First-principles data

crystal; space group; case; functional; remark; result; measured
monoclinic Sc2CrF8; C2/m; -; N12; -; maximum local spin moment 3.646 μB; -
(101) tetragonal Sc3RhCo2 surface; P4/mmm; 8.9 Å slab; r²SCAN; -; maximum local spin moment 1.720 μB; -
A-type Pu2O3; -; -; HSE12s; -; maximum local spin moment 4.253 μB; ordered moment 0.85 μB (β, hexagonal La2O3 type, for Pu)
V2Sn3S10; C2/m; sheet, 1 layer; r²SCAN+D3(BJ); -; maximum local spin moment 1.086 μB; -
KFeSe2; C2/c; -; r²SCAN; -; maximum local spin moment 3.376 μB; ordered moment 3 μB (for Fe, give or take 0.2)
EuFCl; P4/nmm; (100) surface, 4.0 Å film; PBEsol; -; maximum local spin moment 6.757 μB; -
orthorhombic perovskite YbCrO3; -; -; PBEsol+SOC; 4f moments left out; "maximum local spin moment 2.730 μB; magnitude of the largest atomic orbital magnetic moment 0.028 μB"; ordered moment 2.8 μB (for Cr, 4.2 K)
(110) thortveitite-type Co2As2O7 surface; -; 14.9 Å slab; r²SCAN; -; maximum local spin moment 2.674 μB; -
SmRhO3; Pnma; -; sX-LDA; -; maximum local spin moment 4.842 μB; -
Ta2VO6; C2/m; (010) surface, 5.6 Å film; PBEsol; -; maximum local spin moment 2.116 μB; -
MnPdO4; P21/c; -; r²SCAN; -; maximum local spin moment 2.519 μB; -
monoclinic OsClBr3; Cc; -; r²SCAN; -; maximum local spin moment 1.179 μB; -
(100) cubic Rb2MnHgCl6 surface; Fm-3m; 7.2 Å slab; HISS; "not the ground state; doubtful: the run may have ended in a false, metastable or unconverged electronic or spin state"; maximum local spin moment 3.498 μB; -
cubic MnHg15S16; I-43m; -; r²SCAN; -; maximum local spin moment 4.324 μB; -
gillardite (H6Cu3NiO6Cl2); -; neutral argon interstitial defect, 36 atoms/cell; HSE06; doubtful; maximum local spin moment 1.713 μB; -
tetragonal UNI; P4/nmm; -; HISS; -; maximum local spin moment 1.637 μB; -
(001) orthorhombic EuI2 surface; Pbca; 8.1 Å slab; PBEsol; -; maximum local spin moment 6.939 μB; -
CsH2N; P1; neutral Cs vacancy, 52-atom cell; r²SCAN; doubtful: the result may have an error that comes from the set-up or the analysis; maximum local spin moment 0.057 μB; -
monoclinic Cd2HgS3; Cm; copper at the cadmium position (site 4 of 4), 1/12 substitution; Hartree-Fock; -; maximum local spin moment 0.952 μB; -
hexagonal La3MnGaS7; P63; -; B1WC; not the ground state; maximum local spin moment 4.382 μB; -
Sm3InN; Pm-3m; -; HSE06; -; maximum local spin moment 5.110 μB; -
(010) monoclinic SrAgCrTe3 surface; P21/m; 8.4 Å slab; PBEsol+U; -; maximum local spin moment 3.764 μB; -
LT-TiPtGe; -; vanadium at the germanium position, 25% V doping; DD-RSH-CAM; -; maximum local spin moment 2.242 μB; -
rhombohedral KTlI2; R-3m; lead at the thallium position, 1/7 substitution; HSE06; doubtful; maximum local spin moment 0.503 μB; -
(010) monoclinic Fe2P2O7 surface; C2/m; 11.9 Å slab; optPBE-vdW; -; maximum local spin moment 3.625 μB; -
škáchaite (CaCoC2O6); -; -; PBEsol+U; -; maximum local spin moment 2.726 μB; -
tetragonal Fr2CuF5; P4/mmm; -; BLYP+U; doubtful: a reported test of magnetic order or of stability may not show what is said of it; maximum local spin moment 1.173 μB; -
Li7TaO6; R3; Si substituting for Li (site 3 of 3), 3.57% Si; MVS; doubtful: differences from other cells or methods may come from unequal k-meshes, smearings or other settings; maximum local spin moment 0.637 μB; -
trigonal Zn16CS15; P3m1; -; r²SCAN+rVV10; doubtful: the moment doesn't fit the electron count, so bands are partly filled on this k-mesh; maximum local spin moment 0.615 μB; -
hexagonal NpCl3; P63/m; -; HSE06; -; maximum local spin moment 3.948 μB; -
β-Cu2V2O7; C2/c; -; HSE06; not the ground state; maximum local spin moment 0.773 μB; Cu2V2O7 (Fdd2): ordered moment 0.93 μB (for Cu, neutron diffraction)
orthorhombic OsBr4; Cmmm; -; r²SCAN+rVV10; -; maximum local spin moment 1.397 μB; -